{"compound": "Be2ZnCdSe4", "space_group": "Pc, No. 7", "method": "MACE-MPA-0 (machine-learned potential)", "polycrystalline transverse sound velocity [km s⁻¹]": 2.471, "θ_D from the mean sound velocity [K]": 294.2}
{"compound": "PbSi2Ge", "space_group": "Cm, No. 8", "method": "PET-OMAD-S (machine-learned potential)", "polycrystalline transverse sound velocity [km s⁻¹]": 2.159, "θ_D from the mean sound velocity [K]": 245.5}
{"compound": "hcp Au", "method": "GGA-PBEsol", "polycrystalline transverse sound velocity [km s⁻¹]": 1.254, "θ_D from the mean sound velocity [K]": 164.8, "observed": "Au (Fm-3m): transverse speed of sound 1.19 km/s (polycrystal); Au (fcc, Fm-3m): Debye temperature 170 K (298 K)"}
{"compound": "BeCdSnSiP4", "space_group": "I-4, No. 82", "method": "GGA-PBEsol", "polycrystalline transverse sound velocity [km s⁻¹]": 3.273, "θ_D from the mean sound velocity [K]": 396.9}
{"compound": "LiNb3O8", "space_group": "C2/c, No. 15", "method": "GGA-PBEsol", "polycrystalline transverse sound velocity [km s⁻¹]": 3.349, "θ_D from the mean sound velocity [K]": 492.8}
{"compound": "Mg2LaScMn4Al2", "space_group": "C222, No. 21", "method": "PET-OMat-S (machine-learned potential)", "polycrystalline transverse sound velocity [km s⁻¹]": 2.311, "θ_D from the mean sound velocity [K]": 293.3}
{"compound": "Hf2TiO6", "space_group": "C2/m, No. 12", "method": "SevenNet-l3i5 (machine-learned potential)", "polycrystalline transverse sound velocity [km s⁻¹]": 2.840, "θ_D from the mean sound velocity [K]": 395.3}
{"compound": "CuAl3Ga2O8", "space_group": "Imm2", "method": "MACE-MPA-0 (machine-learned potential)", "polycrystalline transverse sound velocity [km s⁻¹]": 4.099, "θ_D from the mean sound velocity [K]": 633.1}